{"formula": "NaCl-type HfC", "case": "(110) slab, thickness t = 13.0 Å", "measured": "HfC (phase not stated): mean surface energy = 1.825 J/m² (1773 K, multiphase equilibrium)", "xc": "r2SCAN meta-GGA", "remark": "doubtful: it includes the strain energy of another functional's geometry", "surface energy [J/m²]": 3.9}
{"formula": "ordered Cd0.6Zn0.4S0.6Te0.2Se0.2", "sg": "P1, triclinic", "xc": "Stillinger-Weber (force field)", "volume [Å³ per atom]": 25}
{"formula": "SnSTe", "case": "sheet", "xc": "DFT (PBEsol)", "density of states within about 0.4 eV of the Fermi level [states/eV per atom]": 0.413}
{"formula": "iron nickel boride FeNiB2", "sg": "P2_1/m, monoclinic", "case": "(010) slab, thickness t = 4.5 Å", "xc": "DFT (PBE)", "remark": "doubtful", "density of states within about 0.2 eV of the Fermi level [states/eV per atom]": 0.655}
{"formula": "CrMo3C2N2", "sg": "P-6m2, hexagonal", "xc": "DFT (PBEsol)", "bulk modulus [GPa]": 372}
{"formula": "lonsdaleite Si", "measured": "band gap = 1.2 eV (4-layer polytype, optical transmission)", "xc": "HSE06 hybrid DFT", "theoretical band gap [eV]": 1.0}
{"formula": "Ti3ZrS8", "sg": "P2/m", "xc": "PBE+D3(BJ)", "volume [Å³ per atom]": 19}
{"formula": "copper arsenide Cu2As", "sg": "P4/nmm, tetragonal", "case": "(100) slab, thickness t = 7.5 Å", "xc": "r2SCAN meta-GGA", "theoretical band gap [eV]": 0.0}